Calculated properties

Formula	Space group	Case	experiment	Functional	Remark	Energy of formation [eV/atom]
GeBiInTe4	I-4m2, tetragonal	-	-	PET-OMat-S (machine-learned potential)	-	-0.07
fluorite hafnium oxide	-	-	HfO2 (P21/c): formation enthalpy = -1145 kJ/mol (298 K, Barin thermochemical tables)	DFT-PBE	-	-3.54
NiCuIn intermetallic	P3m1, trigonal	-	-	MACE-MPA-0 (machine-learned potential)	-	0.05
Bi2MnFeO6	R3	-	-	revPBE	doubtful: it includes the strain energy of another functional's geometry	-1.22
LiHg2Al2 intermetallic	P4/nmm, tetragonal	-	-	PET-OMAD-S (machine-learned potential)	-	-0.04
RuMo2Al intermetallic	Fm-3m, cubic	-	-	MACE-MPA-0 (machine-learned potential)	-	0.16
ZnSnS3 (zinc tin sulfide)	P3m1, trigonal	P3m1 before relaxation	-	PBE+D3(BJ)	-	-0.54
ZnSiS3	R3c	-	-	WC	-	-0.65
K3AgCr2O8 (potassium silver chromium oxide)	P-3m1, trigonal	-	-	DFT-r2SCAN	doubtful: it includes the strain energy of another functional's geometry	-1.89
Sc5InN6 (scandium indium nitride)	Cmmm, orthorhombic	-	-	SevenNet-l3i5 (machine-learned potential)	-	-1.56
Zr3W3Al2C4	P-3m1	-	-	DFT-PBE	-	-0.44
LaSbTe4	P-6m2, hexagonal	-	-	DFT (LDA)	doubtful: it includes the strain energy of another functional's geometry	-0.42
Er3Co2Si2 (erbium cobalt silicide)	Pbcm, orthorhombic	-	-	DFT-PBE	-	-0.67
SmYCo10 intermetallic	Pmmm, orthorhombic	-	-	DFT-PBE	-	-0.09
Cd6SSe5	P3m1	-	-	AM05	-	-0.55
MnCoAl2	P4/mmm	-	-	MACE-MPA-0 (machine-learned potential)	-	-0.46
InSb3Te6	-	sheet	-	DFT-r2SCAN	doubtful: it includes the strain energy of another functional's geometry	-0.18
TiWO4 (titanium tungsten oxide)	I-4m2, tetragonal	-	-	DFT-PBEsol	-	-2.47
ZnMnTe2 (zinc manganese telluride)	Pmmm, orthorhombic	-	-	MACE-MPA-0 (machine-learned potential)	-	-0.17
Ge8SiC	Imm2, orthorhombic	-	-	PET-OMat-S (machine-learned potential)	-	0.25
TiHf2TaO8 (titanium hafnium tantalum oxide)	Pmmm, orthorhombic	-	-	DFT-PBE	doubtful: it includes the strain energy of another functional's geometry	-3.19
copper gallium oxide	P3m1, trigonal	-	-	DFT (LDA)	-	-1.25
Ca3HfTi2O9 (calcium hafnium titanium oxide)	P-3m1, trigonal	-	-	MACE-MPA-0 (machine-learned potential)	-	-3.29
ordered Hf0.5Zr0.5Si1.5Ge0.5	Cm, monoclinic	-	-	DFT-r2SCAN	-	-0.58